PBE+U gives Na6CoO4 (P42/nmc) a lattice parameter a of 7.481 Å and a c-axis lattice parameter of 5.490 Å.
DFT-PBEsol predicts that wurtzite InP (P63mc) has a bulk modulus K of 67 GPa. When InP (zincblende, F-43m) is measured, the bulk modulus is 71.1 GPa (300 K, derived from measured elastic constants, ultrasonic wave velocity).
SevenNet-l3i5 (machine-learned potential) predicts that tetragonal Sr2PbTiO6 (P4/mmm) has a bulk modulus K of 128 GPa.
DFT-PBE gives In3PSb2 (I4/mmm) (+1.6% uniaxial strain along [001]) a mean transverse normal strain of -0.426 %.
r2SCAN+D3(BJ) predicts that monoclinic MgSn5O6 (Pm) (pressure: 7.5 GPa) has a lattice parameter a of 5.486 Å, a cell length b of 3.130 Å, a c-axis lattice parameter of 10.96 Å, a density of 6.403 g/cc, an average distance from each atom to its closest neighbor of 2.051 Å and a minimum distance from Mg to its nearest neighbors of 1.910 Å.
DFT-PBE gives monoclinic Ta2NbWO8 (C2/m) (Immm atomic arrangement) a mean atomic volume of 11.8 Å^3/atom.
PET-OMat-S+D3(BJ) (machine-learned potential) gives Sn4GeS5Se5 (P3m1) (-3% uniaxial strain along [11-20], other dimensions held) a strain energy Es of 7.883 meV per atom and a uniaxial stress (tension positive) of -3.717 GPa.
PET-MAD-S 1.6 (machine-learned potential) predicts that cubic CaSO4 (F-43m) (-2% uniaxial deformation along [111]) has a mean atomic volume of 25.3 Å^3/atom. In experiments on unstrained CaSO4 (Cmcm), the volume is 12.63 Å³/atom (diffraction).
MACE-MPA-0 (machine-learned potential) gives hexagonal CoSb6Te2 (P-62m) a mean atomic volume of 27.2 Å^3/atom.
DFT-r2SCAN gives rhombohedral HfNb3WC5 (R3m) a density of electronic states g(E) within roughly 0.2 eV on either side of the Fermi level of 0.291 states/eV per atom.
DFT-PBEsol gives hexagonal ZrSiC2 (P6_3mc) (biaxially strained by +3% in the (0001) plane) a lattice parameter a of 3.384 Å, a c-axis lattice parameter of 11.05 Å, a density of 4.343 g/cc, an average distance from each atom to its closest neighbor of 1.988 Å, a minimum distance from Si to its nearest neighbors of 1.893 Å and a largest Si–ligand distance in the first coordination shell of 2.031 Å.
rev-vdW-DF2 gives trigonal WTaSe3Te (P3m1) (biaxially strained by +1.2% in the (0001) plane) a lattice parameter a of 3.475 Å, a c-axis lattice parameter of 13.12 Å, a density of 8.831 g/cc, an average distance from each atom to its closest neighbor of 2.618 Å, a minimum distance from Se to its nearest neighbors of 2.568 Å and a largest Se–ligand distance in the first coordination shell of 2.612 Å.